Debye temperature: calculated and measured

trigonal Te (P3121): expt.: 153 K (low-temperature value); 152 K (compiled low-temperature limit); 153.15 K | calculated: AM05 193 K; LDA 202.6 K; PBEsol 195.9 K; r²SCAN 138.5 K; PBE 157.1 K
tetragonal Mo2B: expt.: 478 K (calorimetric, low-temperature specific heat) | calculated: r²SCAN 595 K
L21 Ni2NbSn: expt.: 206 K (Heusler); 208 K (Heusler) | calculated: LDA 277 K; PBE 259 K; AM05 279 K; r²SCAN 307 K; PBEsol 273 K
MgPd2Sb (Fm-3m): expt.: 201 K (full Heusler (MnCu2Al type), ceramic, calorimetric, low-temperature heat capacity); 250 K (polycrystal, calorimetric, T³ term of heat capacity below 3 K) | calculated: r²SCAN 245 K
BaGe3 (P63/mmc): expt.: 205 K (polycrystal, calorimetric, normal-state low-temperature heat capacity) | calculated: r²SCAN 205 K
rock-salt LaO (Fm-3m): expt.: 305 K (polycrystal, calorimetric, normal-state heat capacity) | calculated: AM05 389.9 K; PW91 384 K; r²SCAN 381 K; PET-MAD-S 1.6 (machine-learned potential) 371.3 K; PBEsol 392.1 K
YAuGe (P63mc): expt.: 289 K (calorimetric, T^3 term of the low-temperature specific heat) | calculated: r²SCAN 273 K; LDA 289 K; PBE0 296 K; PBE 265 K; PBEsol 282 K
NdB6 (Pm-3m): expt.: 650 K (diffraction, x-ray); 752 K | calculated: r²SCAN 750 K